Simulation summary

bismuth oxyselenide in I4/mmm, -1% uniaxial strain along [100] / AM05 / calculated smallest direct gap 1.408 eV
AlSc2Ga2N5 in R-3m / DD-r²SCANH / calculated smallest direct gap 2.837 eV
In2AlAs3 in Imm2, on the lattice of In2AlP3 / B3LYP / calculated smallest direct gap 2.040 eV
MgLu2HfO6 in R-3 / HISS / calculated smallest direct gap 6.903 eV
Au2HgSiS4 in I-42m / HISS+SOC / calculated smallest direct gap 1.130 eV / hole mass (harmonic mean over directions) 0.381 m_e
AlSiTe3 in C2/m, +1.5% biaxial strain in the (001) plane / GW (G0W0@HSE06) / calculated smallest direct gap 2.036 eV
RbLi2Bi in R3m, on the lattice of RbLi2Sb / r2SCAN meta-GGA / calculated smallest direct gap 0.324 eV
CdZnSn2As4 in I-4, at 6 GPa / PBE0-1/3 / calculated smallest direct gap 2.034 eV
SrCu2SiS3Se in P1, +0.8% biaxial strain in the (001) plane / M08-HX / calculated smallest direct gap 5.106 eV
ordered Mg0.25Zn0.75S in Pmm2 / HSE06 hybrid DFT / calculated smallest direct gap 3.586 eV [measured: Mg0.25Zn0.75S (alloy, P63mc): band gap 3.95 eV (film, 300 K, optical transmission)]
Te2Se in R3m, -2.4% biaxial strain in the (0001) plane / MN15 / calculated smallest direct gap 2.068 eV
GaAl2N3 in P-3m1, at 12 GPa / B3PW91 / calculated smallest direct gap 6.259 eV [measured: GaAl2N3 (alloy, P63mc): band gap 4.87 eV (film, optical transmittance and reflectance)]
ZnAsS3 in C2/m, +1.5% biaxial strain in the (001) plane, other dimensions held / HSE06+D3 / calculated smallest direct gap 2.875 eV / energy relative to the unstrained cell 3.626 meV/atom / mean in-plane stress, positive in tension 2.036 GPa
Y2S2Se in Immm, +4.5% shear strain between [010] and [100] / GW (G0W0@PBEsol) / calculated smallest direct gap 3.244 eV
Cs4AuLiAs2 in C2/m / GW (G0W0@r²SCAN) / calculated smallest direct gap 1.934 eV
BiAlO3 in Cm, on the lattice of BiGaO3 / r²SCANh+SOC / calculated smallest direct gap 3.717 eV
MgTl2Se4 in P-42m / r²SCAN-L / calculated smallest direct gap 0.442 eV
LiScAlBiO6 in R3, -3% uniaxial strain along [1-100] / DD-r²SCANH / calculated smallest direct gap 3.569 eV
ordered AlAs0.8Sb0.2 in I-4, +1.6% uniaxial strain along [001] / SCAN / calculated smallest direct gap 1.936 eV
AgMn2InTe4 in I-42m / HSE06 hybrid DFT / calculated smallest direct gap 2.074 eV / largest spin moment on one atom 4.606 μB
Sr4Sb2O in I4mm, +2% uniaxial strain along [001] / MN12-SX / calculated smallest direct gap 1.757 eV
In4PAs2Sb in P-4m2 / HSE06 hybrid DFT / calculated smallest direct gap 0.344 eV / hole mass (harmonic mean over directions) 0.066 m_e
Ba2HfZrO6 in Fm-3m / DFT (PBEsol) / calculated smallest direct gap 3.339 eV
MgBeSi2As4 in I-4 / HSE06 hybrid DFT / calculated smallest direct gap 1.788 eV
CdPbS2 in R3m, on the lattice of CdHgS2 / HSE06 hybrid DFT / calculated smallest direct gap 1.828 eV
In2GaAlN4 in Pm / HISS+SOC / calculated smallest direct gap 2.414 eV
SrMg2N2 in P-3m1, -0.75% uniaxial strain along [1-100] / MN12-SX / calculated smallest direct gap 3.088 eV
Ga3Al2As4Sb in R3m / HISS / calculated smallest direct gap 0.941 eV
InAl2N3 in I-4m2, +1% biaxial strain in the (001) plane / r2SCAN meta-GGA / calculated smallest direct gap 2.209 eV
KNa2Au3P2 in R-3m, +3% shear strain between [1-100] and [0001] / r2SCAN meta-GGA / calculated smallest direct gap 0.800 eV
SnCl3 in C2/m / SOGGA11-X / calculated smallest direct gap 5.564 eV
Zn3In2O6 in R3m / HSE06 hybrid DFT / calculated smallest direct gap 2.227 eV [measured: Zn3In2O6 (lamellar, wurtzite-type ZnO slabs interspersed with InO3 lamella, R-3m): band gap 2.6 eV]